CS₂ in #64
functional: r2SCAN+rVV10
lattice parameter a: 6.129 Å
b: 5.367 Å
c-axis length: 9.207 Å
ρ: 1.670 g/cm³
average nearest-neighbor distance: 1.553 Å
minimum nearest-neighbour distance for C: 1.553 Å
measured: a = 6.344, b = 5.524, c = 8.997 Å (single crystal, 143 K, single-crystal X-ray diffraction, on the paper's own axes), density = 1.554 g/cm³

CoSr₂B₂O₆ in #12, (001) in-plane biaxial strain of +3%
functional: GGA-PBEsol
lattice parameter a: 9.213 Å
b: 5.287 Å
c-axis length: 5.937 Å
ρ: 4.606 g/cm³
average nearest-neighbor distance: 1.672 Å
d_min(B–first shell): 1.375 Å

TaHf₃C₄ in #221
functional: r2SCAN meta-GGA
lattice parameter a: 4.584 Å
ρ: 13.18 g/cm³
average nearest-neighbor distance: 2.292 Å

C₄H₁₀F₄GeS₂ in #14, at 3 GPa
functional: r2SCAN+D3(BJ)
lattice parameter a: 6.657 Å
b: 10.86 Å
c-axis length: 11.31 Å
ρ: 2.433 g/cm³
average nearest-neighbor distance: 1.317 Å
d_min(C–first shell): 1.081 Å
measured: C4H10F4GeS2 (P21/c): a = 7.115, b = 11.182 Å (single crystal, 120 K, single-crystal X-ray diffraction, on the paper's own axes)

Al₇InN₂P₆ in #25, ε_[010] = +1.2%, uniaxial
functional: r2SCAN meta-GGA
lattice parameter a: 3.710 Å
b: 7.546 Å
c-axis length: 10.38 Å
ρ: 2.957 g/cm³
average nearest-neighbor distance: 2.177 Å
d_min(Al–first shell): 1.990 Å

Cd₂SeTe in #156, (11-20) in-plane biaxial strain of +1%
functional: HSE06 hybrid DFT
lattice parameter a: 4.515 Å
c-axis length: 29.68 Å
ρ: 5.523 g/cm³
average nearest-neighbor distance: 2.724 Å
d_min(Se–first shell): 2.675 Å
maximum distance from Se to its first-shell neighbors: 2.727 Å

NiZrAs in #63
functional: r2SCAN+D3(BJ)
lattice parameter a: 3.615 Å
b: 14.02 Å
c-axis length: 3.932 Å
ρ: 7.497 g/cm³
average nearest-neighbor distance: 2.390 Å
d_min(As–first shell): 2.220 Å

PdCuSn4 in P4/mmm
functional: r2SCAN meta-GGA
lattice parameter a: 4.577 Å
c-axis length: 6.413 Å
ρ: 7.971 g/cm³
average nearest-neighbor distance: 2.787 Å
d_min(Pd–first shell): 2.804 Å
maximum distance from Pd to its first-shell neighbors: 2.804 Å